{"formula": "C4H4I2", "sg": "P-1", "xc": "HSE06+D3", "lattice constant a [Å]": 4.636, "lattice constant b [Å]": 5.848, "lattice constant c [Å]": 13.08, "density [g/cm³]": 2.894, "mean distance to the nearest neighbour [Å]": 1.281, "experiment": "a = 4.408, b = 5.849, c = 12.965 Å (single crystal, 90 K, single-crystal X-ray diffraction, on the paper's own axes)"}
{"formula": "MnRuP", "sg": "P-62m", "xc": "DFT (PBEsol)", "remark": "not the ground state", "theoretical band gap [eV]": 0.0}
{"formula": "Sc2NiInO6", "sg": "R3", "xc": "v2-sregTM", "density of states within about 0.2 eV of the Fermi level [states/eV per atom]": 0.344, "spin polarisation near the Fermi level [%]": 100, "largest spin moment on one atom [μB]": 0.907}
{"formula": "Ti3Cu", "sg": "Pm-3m", "xc": "DFT (PBEsol)", "volume [Å³ per atom]": 15, "experiment": "Ti3Cu (P4/mmm): volume = 15.53 Å³/atom (diffraction)"}